HfSnS4 (space group I2_12_12_1) | DFT (PBE) | hole eff. mass (directional harmonic avg.) 1.331 mₑ | energy relative to the I-4m2 ordering -4.543 meV per atom
Ba2ZrTiO6 (space group P4/mmm), +3% uniaxial strain along [110], other dimensions held | r2SCAN meta-GGA (remark: doubtful) | hole eff. mass (directional harmonic avg.) 1.355 mₑ
ZnSnO3 (space group R3c), (0001) plane strained biaxially by +3%, remaining dimensions unchanged | DFT-LDA | hole eff. mass (directional harmonic avg.) 3.183 mₑ
tetragonal CaC2 | DFT (PBE) | atomic volume 16.1 Å^3/atom; vs expt.: CaC2 (P-1): volume 16.32 Å³/atom (diffraction)
BaCdMgTeO6 (space group F-43m) | DFT (PBEsol) | theoretical density 6.582 g/cc | mean distance to the closest neighbouring atom 2.115 Å | lattice constant a 7.949 Å | mean distance d_avg of the 12 nearest atoms from the Cd site 2.811 Å
LuAuGe (space group P6_3mc), ε_[0001] = +1%, uniaxial | DFT (PBE) (remark: doubtful) | near-Fermi-level density of states (DOS, window half-width ≈ 0.2 eV) 0.150 states/eV per atom
IrCo2Ga3 (space group P4/mmm), under 9 GPa | DFT (PBEsol) | ΔV/V_0 -3.771 %
MnFeNi2 (space group C2/m) | MACE-MPA-0 (machine-learned potential) (remark: not the ground state) | Voigt–Reuss–Hill shear modulus 84.59 GPa | Hill Young's modulus E_H 212.2 GPa | ν_VRH 0.255 | longitudinal sound velocity v_l (polycrystalline) 5.570 km/s | isotropic aggregate V_S 3.196 km/s | Debye temperature from elastic constants 469.1 K
H2SeO4 (space group P2_12_12_1) | rev-vdW-DF2 (remark: doubtful) | hole eff. mass (directional harmonic avg.) 4.926 mₑ
PbSi4C5 (space group R3m), ε_[0001] = +1%, uniaxial | DFT (PBE) | strain energy E_s 1.508 meV per atom | stress along the uniaxial loading direction (positive for tension) 4.112 GPa
NbW2Mo2 (space group Fmmm), ε_[100] = -1%, uniaxial | DFT (PBE) | calculated electronic band gap 0.00 eV
MgZnO2 (space group R-3m), ε_[0001] = +1%, uniaxial | r2SCAN meta-GGA | wavenumber of the lowest-lying optical phonon at the Brillouin zone centre (negative if imaginary) 108.4 1/cm | average high-frequency dielectric constant 3.769 | directionally averaged long-wavelength refractive index 1.942 | birefringence (n_e − n_o) -0.023
MnFeNi6 (space group P4/mmm), +2% equibiaxial strain in (001) | MEAM (force field) | strain energy E_s 6.446 meV per atom | mean in-plane stress σ_∥ (positive = tensile) 4.439 GPa
V2O5 (space group P-1) | PBE+D3(BJ) | bulk modulus B 59 GPa; vs expt.: V2O5 (Pmmn): bulk modulus 50 GPa
Ti5S8 (space group C2/m), -1.2% equibiaxial strain in (001) | r2SCAN meta-GGA | distance from sulfur to the furthest atom in its first coordination sphere 2.482 Å | relative change in the (001) interplanar spacing 0.624 %
HfWO5 (space group Cc) | vdW-DF (remark: doubtful) | hole eff. mass (directional harmonic avg.) 3.511 mₑ
Sc2O3 (space group R-3) | r2SCAN meta-GGA (remark: doubtful: it includes the strain energy of another functional's geometry) | relative energy vs. the R-3c polymorph 60.63 meV per atom
GaAl2PAs2 (space group P3m1), -1.5% uniaxial strain along [0001] | GFN1-xTB (tight binding) | strain energy E_s 1.678 meV per atom | stress along the uniaxial loading direction (positive for tension) -1.604 GPa
NiCo2As2Cl2 (space group Cm) | DFT (PBE) | near-Fermi-level density of states (DOS, window half-width ≈ 0.4 eV) 0.679 states/eV per atom
Sn4C3Ge (space group P3m1), -0.75% biaxial strain in the (11-20) plane | r2SCAN meta-GGA | calculated electronic band gap 0.00 eV
B4Sb2AsP (space group P-42m) | PET-MAD-S 1.6 (machine-learned potential) | atomic volume 15.2 Å^3/atom
WC-type ZrS | DFT-LDA | atomic volume 17.0 Å^3/atom; vs expt.: ZrS (P4/nmm): volume 19.88 Å³/atom (diffraction)
olivine Mg2SiO4, uniaxially strained by -4.5% along [100], zero transverse strain | PET-OMat-S (machine-learned potential) | strain energy E_s 13.52 meV per atom | stress along the uniaxial loading direction (positive for tension) -9.360 GPa
WZ AlAs | PBE+D2 | average high-frequency dielectric constant 9.374; vs expt.: AlAs (F-43m): electronic permittivity 8.5